Calculated properties

Q: What does hybrid DFT (HSE06) give for a thin (110)-oriented layer of Mn3MoTi2 (approximately 8 Å thick, with Co on the outermost Mn sites)?
A: The calculated electronic band gap is 0.00 eV.

Task: estimate the DFT (r2SCAN) result for the (0001) surface of Pd2Ga2Al (P-3m1) (10.3 Å film).
Answer: calculated electronic band gap 0.00 eV

Task: estimate the BEEF-vdW result for a BC2LaY(100) slab (I4mm, tetragonal) (slab thickness = 7.5 Å).
Answer: calculated electronic band gap 0.00 eV

Q: What does hybrid DFT (HSE06) give for a CrN3Zr2(010) slab (Immm, orthorhombic) (slab thickness = 4.5 Å)?
A: The calculated electronic band gap is 0.00 eV.

Task: estimate the mBEEF result for ZrTi3Mo4Ge4 (Pm).
Answer: calculated electronic band gap 0.00 eV

Task: estimate the DFT (r2SCAN) result for an AuLi2Sn2(001) slab (I4_1/amd, tetragonal) (slab thickness = 14.7 Å).
Answer: calculated electronic band gap 0.00 eV

Q: What does hybrid DFT (HSE06) give for a BiPt2Sn(11-20) slab (P-6m2, hexagonal) (slab thickness = 6.4 Å)?
A: The calculated electronic band gap is 0.00 eV.

Q: What does hybrid DFT (HSE06) give for an IrNbTaTi(110) slab (F-43m, cubic) (slab thickness = 8.9 Å)?
A: The calculated electronic band gap is 0.00 eV.

As measured, BaCrO4 (Pnma) has an optical gap of 2.63 eV (at an unstated temperature).
Task: estimate the rMS-RPBEl result for hashemite (BaCrO4).
Answer: calculated electronic band gap 3.28 eV

Task: estimate the hybrid DFT (HSE06) result for Ba2MnO4 (I4/mmm, tetragonal) (remark: not the ground state; doubtful).
Answer: calculated electronic band gap 0.40 eV

Task: estimate the PBEsol+D3 result for CdAlAsSe (R3m).
Answer: calculated electronic band gap 0.98 eV

Q: What does hybrid DFT (HSE06) give for TbPd2Sn (Fm-3m)?
A: The calculated electronic band gap is 0.00 eV.

Task: estimate the hybrid DFT (HSE06) result for a Co4NiPt5(110) slab (P4/mmm, tetragonal) (slab thickness = 5.7 Å).
Answer: calculated electronic band gap 0.00 eV

Task: estimate the hybrid DFT (HSE06) result for OSc2 (P-3m1, trigonal).
Answer: calculated electronic band gap 0.00 eV

Task: estimate the hybrid DFT (HSE06) result for an Al4Cu2Ti3(010) slab (C2/m, monoclinic) (slab thickness = 8.5 Å).
Answer: calculated electronic band gap 0.00 eV

Task: estimate the HSEsol result for a thin (110)-oriented layer of Ni4Pd (film thickness ~8 Å, {210}-oriented with respect to the parent cubic axes).
Answer: calculated electronic band gap 0.00 eV

Task: estimate the DFT (r2SCAN) result for BiCa2Mg2P2SbSr2 (Cm, monoclinic).
Answer: calculated electronic band gap 1.07 eV

Q: What does HSE12s+SOC give for ScSe4Te (C2/m, monoclinic)?
A: The calculated electronic band gap is 0.00 eV.

Task: estimate the hybrid DFT (HSE06) result for the (10-10) surface of BaPdIn (P-62m) (13.4 Å film).
Answer: calculated electronic band gap 0.00 eV

Task: estimate the HISS result for InS3Sc (Cmc2_1, orthorhombic).
Answer: calculated electronic band gap 3.31 eV

Q: What does r²SCAN+SOC give for a S3Ta2(110) slab (P2_1/m, monoclinic) (slab thickness = 11.4 Å) (remark: doubtful: the gap is so narrow that the bands may be crossed or inverted)?
A: The calculated electronic band gap is 0.05 eV.

Measurements on bulk P0.5As0.5 (alloy, Cmce) find a band gap of 0.26 eV (absorption edge from polarised infrared reflection).
Q: What does BEEF-vdW give for a 2D sheet of AsP (R-3m, rhombohedral) (layer number N = 1)?
A: The calculated electronic band gap is 2.00 eV.

Q: What does hybrid DFT (HSE06) give for a Co2Y2Zr(100) slab (Immm, orthorhombic) (slab thickness = 5.6 Å)?
A: The calculated electronic band gap is 0.00 eV.

Q: What does hybrid DFT (HSE06) give for a BaLa2O2(101) slab (I4/mmm, tetragonal) (slab thickness = 12.2 Å)?
A: The calculated electronic band gap is 0.00 eV.